Ga2RuO6 in Pmc21 | r2SCAN | theoretical least direct gap 0.62 eV
Bi3O6Sc in R-3, No. 148 | HSE06 | theoretical least direct gap 3.62 eV
Mg3O24P6V4 in P-1, No. 2 | r2SCAN+U | shear modulus 69 GPa | Young's modulus 177 GPa
PtSe in R-3m, No. 166 | LDA | formation energy -0.31 eV/atom
Al6Co5 in Immm, No. 71 | r2SCAN | formation energy -0.46 eV/atom
LaNbO3 in Pnma, No. 62 | r2SCAN | density 6.89 g/cm³ | cohesive energy 6.84 eV/atom
AlPO4 in P2, (10-1) surface | r2SCAN | ionization energy 6.54 eV
Al2FeTe6Zn in P2, No. 3 | r2SCAN+rVV10 | net magnetic moment 0.01 μB/atom
LiSr3OsO6 in C2/c | r2SCAN | net magnetic moment 0.00 μB/atom
CrNbSe4 in P3m1, No. 156 | r2SCAN+rVV10 | volume 21.7 Å³/atom
TiMnFeAl in F-43m | r2SCAN | theoretical band gap 0.00 eV
Ca2I3Sn in P-3m1, No. 164 | r2SCAN+rVV10 | density 4.27 g/cm³ | energy above competing phases 20 meV/atom | cohesive energy 3.55 eV/atom
F2FeMoN4Si2 in Cm, No. 8, (100) facet | r2SCAN+rVV10 | surface energy 0.17 J/m2
CeMnO3 in Pnma | r2SCAN+U (remark: the magnetic order is undecided) | largest atomic moment 3.57 μB | magnetisation 0.95 T | size of the spin polarisation at Fermi level 100 % | lead of parallel spins over the best other order 1 meV per magnetic atom
Fe2Ru3Ga in P-3m1, transition: Néel | r2SCAN linear response | mean-field Néel temperature by linear response 623 K
pyrite-type cobalt ditelluride, double counting: fixed, bands: r2scan, kelvin: 600 | r2SCAN+DMFT at 600 K with a fixed double counting, paramagnetic | paramagnet's gap by DMFT 0.0 eV | paramagnet's largest lasting local moment along one axis by DMFT 0.55 μB | largest instantaneous local moment along one axis by DMFT 1.42 μB; vs experimental value: CoTe2 (Pnnm): band gap 0 eV (a metal, no gap)